{"compound": "Na2W2O7", "space_group": "Cmce, no. 64", "method": "r2SCAN+rVV10", "cell length a [angstrom]": 7.198, "lattice parameter b [angstrom]": 11.777, "c-axis lattice parameter [angstrom]": 14.581, "measured": "a = 7.216, b = 11.899, c = 14.716 Å (diffraction, on the paper's own axes)"}
{"compound": "MnIrSn", "space_group": "F-43m", "method": "vdW-DF3-opt2", "cell length a [angstrom]": 6.100, "measured": "a = 6.182 Å (diffraction)"}
{"compound": "Ru2TiGe", "space_group": "Fm-3m, no. 225", "method": "optB86b-vdW", "computed energy gap [eV]": 0.00}
{"compound": "YbTe", "space_group": "Fm-3m, no. 225", "method": "r2SCAN0", "volume per atom [Å³ per atom]": 32.5, "measured": "volume = 32.31 Å³/atom (diffraction)"}
{"compound": "C16 Zr2Ni", "space_group": "I4/mcm, no. 140", "method": "optB86b-vdW", "longitudinal acoustic velocity (vL) [km/s]": 4.60, "transverse sound velocity vt [km/s]": 1.73, "θ_Debye [K]": 219, "measured": "longitudinal speed of sound = 4.3 km/s (tetragonal CuAl2-type, 300 K, ultrasonic sound velocity), transverse speed of sound = 1.801 km/s (tetragonal CuAl2-type, 300 K, ultrasonic sound velocity), Debye temperature = 216 K (CuAl2 type)"}
{"compound": "YbFe2O4", "space_group": "R-3m, no. 166", "method": "r2SCAN+rVV10", "enthalpy of formation [eV/atom]": -2.29}
{"compound": "CaSnO3", "space_group": "Pnma", "method": "r2SCAN, Reuss's bound at 300 K", "B0 [GPa]": 159, "measured": "bulk modulus = 162.6 GPa (single crystal, single-crystal X-ray diffraction under pressure)"}
{"compound": "orthorhombic CrB", "method": "vdW-DF2", "magnetization M [μB/atom]": 0.00}